1. defect chalcopyrite cadmium gallium telluride: PBE+D3(BJ) volume 31.4 Å³ per atom [observed: volume 31.32 Å³/atom (diffraction)]
2. SnBi2S6 in R3, +1% biaxial strain in the (0001) plane: PBE+D3(BJ) lattice constant a 6.498 Å, lattice constant c 18.91 Å, density 5.251 g/cm³, mean distance to the nearest neighbour 2.621 Å, shortest distance from S to its first shell of neighbours 2.541 Å, longest distance from S to its first shell of neighbours 2.824 Å
3. SnTiBa2O6 in Fm-3m: DFT (LDA) calculated smallest direct gap 3.158 eV
4. ReTaS3Te in P3m1: DFT (LDA) density of states within about 0.2 eV of the Fermi level 0.944 states/eV per atom
5. HfHg2Se4 in I-4: DFT (LDA) (remark: without LO-TO splitting) highest zone-center phonon frequency 236 cm⁻¹
6. SnCuPd2 in Pmm2: MACE-MPA-0 (machine-learned potential) shear modulus (Hill average) 33.13 GPa, Young's modulus (Hill average) 91.16 GPa, Poisson's ratio (Hill average) 0.376, longitudinal speed of sound in a polycrystal 4.020 km/s, transverse speed of sound in a polycrystal 1.792 km/s, elastic Debye temperature 239.4 K
7. cubic SrTiO3 in Pm-3m, +1.5% biaxial strain in the (001) plane: r2SCAN+D3(BJ) energy relative to the unstrained cell 6.441 meV/atom, mean in-plane stress, positive in tension 5.647 GPa
8. In2GaAlO6 in R3, at 5 GPa: DFT-PBE change in volume -2.921 %
9. NiCoK2F6 in P4/mmm, +0.5% (001) biaxial strain: DFT-PBEsol (remark: doubtful: the run may have ended in a false, metastable or unconverged electronic or spin state) lattice constant a 4.013 Å, lattice constant c 8.052 Å, density 3.966 g/cm³, mean distance to the nearest neighbour 2.166 Å, shortest distance from Co to its first shell of neighbours 2.007 Å, longest distance from Co to its first shell of neighbours 2.024 Å
10. PbPd2Li in Fm-3m: DFT (r2SCAN) density 10.65 g/cm³, mean distance to the nearest neighbour 2.786 Å, lattice constant a 6.434 Å, mean distance from the Pb site to its 8 nearest neighbours 2.786 Å [observed: a = 6.38 Å (cubic, X-ray diffraction)]
11. Hf2LaRbS6 in P4/mmm: DFT-PBE mean electron effective mass 0.25 electron masses
12. 2H-germanium carbide, wurtzite starting geometry: AM05 (remark: doubtful: it includes the strain energy of another functional's geometry) formation energy 0.39 eV per atom